Simulation summary

Calculations on CsRbO (F-43m) with HSE yield a calculated band gap of 1.52 eV.
With r2SCAN+rVV10, we obtain for KMgAs (P4/nmm) a volume of 26.3 Å³/atom.
With r²SCAN, we obtain for Co3OF5 (Cm) a largest atom-resolved magnetic moment of 2.70 μ_B and a saturation magnetic polarisation Js of 0.24 T.
With r²SCAN, we obtain for WP2O7 (P21/c) a formation enthalpy of -2.17 eV atom⁻¹.
With G0W0@r2SCAN, before the exciton, we obtain for LiZn2InSe4 (I-42m) a calculated Eg (G0W0, no excitonic correction) of 2.86 eV.
With r2SCAN+rVV10, we obtain for Ag2Th2O5 (C2/m) a mass density of 7.71 g cm⁻³, an energy relative to competing phases of 270 meV per atom and an energy of cohesion of 6.31 eV atom⁻¹.
With r2SCAN+rVV10, we obtain for NbI2Br2 (Cm) a calculated band gap of 0.63 eV.
With r2SCAN+U+rVV10, we obtain for MgTi2O4 (I41/a) a volume of 11.2 Å³/atom.
With HSE, we obtain for alpha-tin(II) sulfide a calculated minimum direct band gap of 1.17 eV. As measured, SnS (Pnma) has a smallest direct gap of 1.3 eV (orthorhombic).
Calculations on LiFeF4 (I41md) with a study of an altermagnet's splitting in HSE06 (with r2SCAN's k-mesh correction) yield an average altermagnetic spin splitting (HSE06) of 0.062 eV.
With HSE, we obtain for KBiSe2 (C2/c) a calculated minimum direct band gap of 2.04 eV. Measurements on KBiSe2 (alloy, Fm-3m) find a band gap of 0.84 eV (diffuse reflectance).
With r2SCAN+rVV10, we obtain for Se2Br (Cm) a formation enthalpy of 0.04 eV atom⁻¹.
Calculations on MgCd2S3 (P-3m1) with r2SCAN+rVV10 yield a modulus of rigidity (G) of 44.3 GPa and a modulus of elasticity in tension of 113 GPa.
With r²SCAN, we obtain for CaCu2Te2 (P-3m1) a volume of 23.8 Å³/atom.
With r2SCAN0, we obtain for NaPF6 (R-3) a volume of 12.7 Å³/atom. Measurements on NaPF6 (Fm-3m) find a volume of 13.79 Å³/atom (diffraction).
Calculations on RhPb2 (Cmce) with r²SCAN yield a mass density of 12.36 g cm⁻³, an energy relative to competing phases of 4 meV per atom, an energy of cohesion of 3.81 eV atom⁻¹ and a DOS at the Fermi level of 0.44 per eV per atom.
Calculations on CoTaTe2 (P3m1) with r2SCAN+rVV10 yield a calculated minimum direct band gap of 0.84 eV.
With r2SCAN+U+rVV10, we obtain for WOCl3 (C2) a mass density of 4.01 g cm⁻³ and an energy relative to competing phases of 40 meV per atom.
With r²SCAN, we obtain for CdVF4 (P2/c) a largest atom-resolved magnetic moment of 2.26 μ_B, a saturation magnetic polarisation Js of 0.00 T and a magnetic energy difference ΔE = E_other − EFM (lowest-energy other order) of -5 meV per magnetic atom.
With r²SCAN, we obtain for ZrMnAs (P4/nmm) a largest atom-resolved magnetic moment of 2.63 μ_B, a saturation magnetic polarisation Js of 0.57 T, a Fermi-level spin polarization magnitude of 1 % and a magnetic energy difference ΔE = E_other − EFM (lowest-energy other order) of 13.2 meV per magnetic atom.
With r²SCAN, we obtain for α-bismuth trioxide (P21/c) a volume of 16.7 Å³/atom. Measurements on it find a volume of 16.47 Å³/atom (diffraction).
Calculations on K2Be2O3 (P21/c) with HSE yield a calculated band gap of 5.06 eV.
Calculations on LaAuSi (Imma) with r²SCAN yield a mass density of 8.67 g cm⁻³, an energy relative to competing phases of 74 meV per atom, an energy of cohesion of 4.87 eV atom⁻¹ and a DOS at the Fermi level of 0.49 per eV per atom.
With r²SCAN, we obtain for Sr2InTaO6 (Fm-3m) a modulus of rigidity (G) of 86.6 GPa and a modulus of elasticity in tension of 221 GPa.
With r2SCAN+U, we obtain for LiCrGe2O6 (C2/c) an average voltage for complete lithium deintercalation of 4.60 V.
Calculations on LiMoP2O7 (C2) with r²SCAN yield a formation enthalpy of -2.29 eV atom⁻¹.
Calculations on CaMgGe (Pnma) with HSE yield a volume of 23.3 Å³/atom.
Calculations on HfCuIn (F-43m) with GGA-PBE yield a volume of 20.0 Å³/atom.
Calculations on MnFe2GaN4 (I-42m) with r²SCAN yield a mass density of 5.43 g cm⁻³, an energy relative to competing phases of 109 meV per atom, an energy of cohesion of 4.60 eV atom⁻¹ and a DOS at the Fermi level of 0.20 per eV per atom.
With the Bethe-Salpeter equation (on r2SCAN's bands), we obtain for rhombohedral yttrium oxide fluoride (R-3m) a S1 exciton binding energy (BSE) of 1.255 eV, an energy separation from S1 to the first bright excitonic state of 329 meV, a total oscillator strength density of the lowest-lying bright exciton of 0.15 per nm³, an oscillator strength of the first bright exciton along its strongest polarization direction of 0.5 per nm³ and a singlet–triplet energy gap ΔEST of 85.7 meV.
With GGA-PBE, we obtain for L12 scandium trialuminide (Pm-3m) a modulus of rigidity (G) of 70 GPa and a modulus of elasticity in tension of 165 GPa. Experiment gives it a shear modulus of 68 GPa and a Young's modulus of 164.2 GPa (polycrystal, ultrasonic pulse echo).
With HSE, we obtain for Tl2Cd3PoTe3 (P21/m) a calculated minimum direct band gap of 1.12 eV.